DFT results

OFR2 gives sinoite (disilicon dinitride oxide) ((100)-plane biaxial strain: -1.6%) a strain energy of 5.310 meV per atom and an average in-plane stress (tensile positive) of -4.192 GPa.
r²SCAN+D3(BJ) predicts that Rb₂SrSnS₄ (space group No. 121) has a mean atomic volume of 29 Å³ per atom.
HSE06 predicts that tetragonal silicon disulfide (space group No. 122) ((100) biaxial strain, ε_∥ = +1.6%, ε_⊥ = 0) has a calculated VBM–CBM gap of 4.3 eV.
PET-OMat-S (machine-learned potential) predicts that NiPtAg2O4 (space group P2/m) (-1.5% uniaxial strain along [010]) has a strain energy of 1.504 meV per atom and an axial stress under uniaxial loading (tensile positive) of -2.473 GPa.
PBEsol predicts that BeLiAgGeS₄ (space group No. 82) has a ΔH_f of -0.7 eV atom⁻¹.
PBEsol gives cadmium sulphide (space group No. 160) (remark: without LO-TO splitting) a highest Γ-point phonon frequency of 296 cm^-1. Experiment gives CdS (F-43m) a highest zone-centre phonon of 246 cm⁻¹ (film, 4.1 nm, 100 K, in situ resonant Raman).
r²SCAN predicts that YPt (space group No. 221) has an average distance an electron travels between collisions at 300 K of 8.920 nm.
r²SCAN gives NaIrSe2 (space group R-3m) a ΔH_f of -0.7 eV atom⁻¹.